Computed values

Compound; Symmetry; System; measured; Functional; Result
cubic HfRuCoAl; F-43m; gallium-on-aluminum substitution, sublattice concentration 1/8; -; DFT-PBEsol; substitution energy 0.42 eV
tetragonal SrBe2N2; I4/mcm; -; volume = 11.93 Å³/atom (diffraction); PET-OMat-S (machine-learned potential); volume 12.0 Å³ per atom
Mg2Co3Ga; -; (10-10) surface slab, ~8 Å thick, indexed on the ordered crystal's axes; -; DFT-PBEsol; "density of states within about 0.2 eV of the Fermi level 0.987 states/eV per atom; spin polarisation near the Fermi level -50.15 %; largest spin moment on one atom 1.374 μB"
Ru3Ni2Al5; P2/m; Mn substituting for Ru (site 2 of 2), 11.1% Mn; -; DFT-PBEsol; "density of states within about 0.4 eV of the Fermi level 0.343 states/eV per atom; spin polarisation near the Fermi level -16.94 %; net spin moment of the cell 2.79 μB; largest spin moment on one atom 2.561 μB"
Mg2GeO4; Pbam; neutral O interstitial, 28-atom cell; -; hybrid DFT (HSE06); largest shift of a host atom 0.250 Å
Nb2Ni3Si Laves phase(10-10) surface; -; 4.2 Å thick; -; hybrid DFT (HSE06); density of states within about 0.2 eV of the Fermi level 0.843 states/eV per atom
monoclinic Sr3NiAu(010) surface; C2/m; 8.2 Å thick; -; hybrid DFT (HSE06); density of states within about 0.2 eV of the Fermi level 0.544 states/eV per atom
Cr2ZnC; R-3m; (11-20) surface, 4.2 Å film; -; DFT-PBEsol; "density of states within about 0.2 eV of the Fermi level 1.056 states/eV per atom; spin polarisation near the Fermi level 25.35 %; largest spin moment on one atom 1.340 μB"
tetragonal HgZn2SSe2; I-4m2; -; -; Stillinger-Weber (force field); "shear modulus (Hill average) 27.16 GPa; Young's modulus (Hill average) 72.00 GPa; elastic constant C11 98.92 GPa; elastic constant C12 45.65 GPa; elastic constant C13 57.53 GPa; elastic constant C33 101.5 GPa"
cubic Ta4CuTe4Se4; F-43m; neutral antisite selenium on the tellurium sublattice, 52-atom host supercell; -; hybrid DFT (HSE06); density of states within about 0.4 eV of the Fermi level 0.598 states/eV per atom
tetragonal V5MnRu4(101) surface; P4/mmm; 11.5 Å thick; -; r2SCAN+rVV10; work function 4.07 eV
Ti2WCu4Al; P21/m; (010) surface, 6.7 Å film; -; DFT (r2SCAN); density of states within about 0.2 eV of the Fermi level 0.660 states/eV per atom